First-principles data

Q: What does PBEsol give for ZrTiV₂Pd₁₂ in I4/mmm, no. 139?
A: The atomic volume is 14.6 Å³ per atom.

Q: What does AM05 give for MgLa₃Ru in Pm-3m, no. 221?
A: The atomic volume is 33.0 Å³ per atom.

Q: What does r2SCAN give for Nb8Cu in I4/mmm?
A: The calculated density is 8.557 g cm⁻³, the average nearest-neighbor distance is 2.797 Å, the lattice parameter a is 9.628 Å, the c is 3.378 Å and the ⟨dNN⟩ (Cu site, 14-fold coordination) is 2.982 Å.

Task: estimate the HSE06 result for CuBC₄N₄ in P-43m, no. 215 ((110) plane strained biaxially by +2%, remaining dimensions unchanged).
Answer: theoretical electronic band gap 4.74 eV

Q: What does MACE-MPA-0 (machine-learned potential) give for TiNbMo₂N₄ in P-3m1, no. 164?
A: The elastic stiffness constant C44 is 94.90 GPa, the Poisson's ratio νH in the Hill approximation is 0.331, the speed of sound (longitudinal, polycrystalline) is 7.858 km s⁻¹, the polycrystalline transverse sound velocity is 3.954 km s⁻¹ and the Debye temperature from elastic constants is 609.6 K.

Q: What does PBEsol give for AgBC₄P₄ in P-43m, no. 215?
A: The n(193 nm) is 1.647, the k (193 nm) is 0.631, the directionally averaged long-wavelength refractive index is 1.971 and the ne − no is 0.000.

Q: What does PBEsol give for CuBSSe in Cc, no. 9 ((100)-plane biaxial strain: -0.8%)?
A: The photon energy at which the absorption coefficient reaches 10 μm⁻¹ is 2.601 eV, the reflectance at 589 nm is 32.19 %, the n(589 nm) is 3.622, the k (589 nm) is 0.045, the n(193 nm) is 2.636 and the k (193 nm) is 1.793.

Task: estimate the PBEsol result for HgPd₂Ag in Fm-3m, no. 225.
Answer: theoretical electronic band gap 0.00 eV

Task: estimate the HSE06 result for NiMn₂TiO₆ in R3, no. 146.
Answer: theoretical electronic band gap 2.67 eV

Task: estimate the PBEsol result for WGaP in C2, no. 5 ((001)-plane biaxial strain: +3%) (remark: doubtful: it relaxed to a cell whose proportions differ from the given one's by over 8%).
Answer: DOS within ~0.2 eV of EF 0.287 states/eV per atom, total energy per atom referenced to zero strain 19.31 meV per atom and avg. in-plane stress (+ = tension) 7.277 GPa

Task: estimate the r2SCAN result for Mn₂CuIn in F-43m, no. 216.
Answer: DOS within ~0.2 eV of EF 0.463 states/eV per atom, mean Fermi speed 4.753 10⁵ m/s, degree of spin polarisation around EF -6.60 % and largest on-site spin moment 3.842 Bohr magnetons

Task: estimate the SevenNet-0 (machine-learned potential) result for FeAu₅Ag₂ in I4/mmm, no. 139.
Answer: lowest q = 0 optical phonon frequency ν_opt (minus sign if imaginary) -62.72 cm^-1

Q: What does r2SCAN give for TiNbSn2As2 in P4mm (+1.5% biaxial strain in the (001) plane)?
A: The DOS within ~0.2 eV of EF is 0.333 states/eV per atom, the total energy per atom referenced to zero strain is 7.172 meV per atom and the avg. in-plane stress (+ = tension) is 3.655 GPa.

Q: What does r2SCAN give for TiSn₂NbTe₈ in P3m1, no. 156?
A: The DOS within ~0.4 eV of EF is 0.517 states/eV per atom.

Q: What does r2SCAN give for Sc2OsCu in P4/mmm?
A: The DOS within ~0.2 eV of EF is 0.564 states/eV per atom, the mean Fermi speed is 4.714 10⁵ m/s, the G_Hill is 57.39 GPa, the modulus of elasticity (Hill average) is 148.8 GPa, the elastic stiffness constant C11 is 220.9 GPa and the elastic stiffness constant C12 is 82.57 GPa.

Q: What does PBEsol give for Hf3PbO in Cmcm (-1% biaxial strain in the (010) plane)?
A: The atomic volume is 17.7 Å³ per atom.

Q: What does r2SCAN give for Sn3P2Se6 in P-3?
A: The E_f is -0.21 eV atom⁻¹.

Q: What does PBEsol give for Na₂YLaTe₄ in P2/m, no. 10?
A: The polycrystalline transverse sound velocity is 1.861 km s⁻¹ and the Debye temperature from elastic constants is 193.7 K.

Task: estimate the r2SCAN result for MnFeZn₄ in Immm, no. 71 (sheared by +3.38% between the [100] and [001] axes).
Answer: magnetic moment 1.03 μB/atom

Q: What does LDA give for Ir₄MgZnTi₂ in I4/mmm, no. 139 (remark: doubtful: it includes the strain energy of another functional's geometry)?
A: The E_f is -0.64 eV atom⁻¹.

Q: What does GAM give for CoNiAl₁₂ in P-1, no. 2 (uniaxial strain ε = -1.2% along [001])?
A: The DOS within ~0.4 eV of EF is 0.399 states/eV per atom, the total energy per atom referenced to zero strain is 1.004 meV per atom and the uniaxial normal stress (compression negative) is -1.771 GPa.

Task: estimate the WC result for Hf₃Ga₂ in P4/mbm, no. 127 ((001) plane strained biaxially by +3%, remaining dimensions unchanged).
Answer: DOS within ~0.2 eV of EF 1.100 states/eV per atom

Task: estimate the PET-OMat-S (machine-learned potential) result for TiCr₂VC₂ in P6₃/mmc, no. 194.
Answer: lowest q = 0 optical phonon frequency ν_opt (minus sign if imaginary) -88.80 cm^-1

Q: What does MACE-MPA-0 (machine-learned potential) give for Pd6Cu2B in Fm-3m (+2% biaxial strain in the (001) plane)?
A: The total energy per atom referenced to zero strain is 4.863 meV per atom and the avg. in-plane stress (+ = tension) is 2.546 GPa.

Q: What does r2SCAN give for BaPbSn₂O₆ in Amm2, no. 38?
A: The average electron effective mass is 0.28 m₀.

Q: What does PET-OMat-S (machine-learned potential) give for WCo₇ in Fm-3m, no. 225?
A: The speed of sound (longitudinal, polycrystalline) is 5.457 km s⁻¹, the polycrystalline transverse sound velocity is 3.087 km s⁻¹ and the Debye temperature from elastic constants is 455.3 K.

Q: What does rev-vdW-DF2 give for Ge₃Cl₂Br₄ in P-3m1, no. 164?
A: The photon energy at which the absorption coefficient reaches 10 μm⁻¹ is 3.144 eV, the reflectance at 589 nm is 22.92 %, the n(589 nm) is 2.837, the k (589 nm) is 0.001, the n(193 nm) is 0.863 and the k (193 nm) is 2.159.

Task: estimate the rev-vdW-DF2 result for NbSnS₄ in C2/m, no. 12.
Answer: DOS within ~0.2 eV of EF 0.416 states/eV per atom

Task: estimate the r2SCAN result for Co₂AlGe in Fm-3m, no. 225.
Answer: E_f -0.31 eV atom⁻¹

Q: What does LDA give for CaCrCl₆ in R-3, no. 148?
A: The DOS within ~0.2 eV of EF is 0.647 states/eV per atom, the degree of spin polarisation around EF is 99.96 % and the largest on-site spin moment is 2.058 Bohr magnetons.

Task: estimate the SevenNet-0 (machine-learned potential) result for In₆AlAs₂Bi₅ in Cm, no. 8.
Answer: bulk modulus K 34 GPa

Task: estimate the HSE06 result for CuNbO₃ in P2₁/c, no. 14 ((100)-plane biaxial strain: +0.8%).
Answer: theoretical lowest direct band-gap energy E_dir 1.912 eV and median of the optical transition energies 6.003 eV
As measured, unstrained CuNbO3 (C2/m) has a smallest direct gap of 2.09 eV (powder, diffuse reflectance).